Simulation summary

formula	space group	functional	remark	enthalpy of formation [eV/atom]	lab value
BaBi2Mg2	P-3m1	PBE	doubtful: the cell isn't fully relaxed	-0.62	-
Se8Sn3Zr	R-3m	r2SCAN	-	-0.66	-
Hg3P2	Pn-3m	LAK	doubtful: it includes the strain energy of another functional's geometry	0.76	-
Hg2Se4Ti	I-4	RPBE	-	-0.58	-
BaSnPCl	R3m	PBEsol	-	-1.15	-
cubic GeTe	Fm-3m	PBE	-	-0.08	GeTe (R3m): formation enthalpy = -49.5 kJ/mol, or -0.2565 eV/atom (powder, 298 K)
Si5Sn3	P3m1	PET-MAD-S 1.6 (machine-learned potential)	-	0.16	-
BaHfO6Sc2	I-42m	PBEsol	-	-3.29	-
BrI3Sn2	P3m1	PBE+D3(BJ)	-	-0.86	-
rock salt GaP	-	PET-OMat-S (machine-learned potential)	-	-0.01	GaP (zincblende, F-43m): formation enthalpy = -102.5 kJ/mol (300 K)
O6RuSnSr2	P4/mmm	LDA	-	-2.36	-
SnSiO4	C2221	rSCAN	doubtful: it includes the strain energy of another functional's geometry	-2.25	-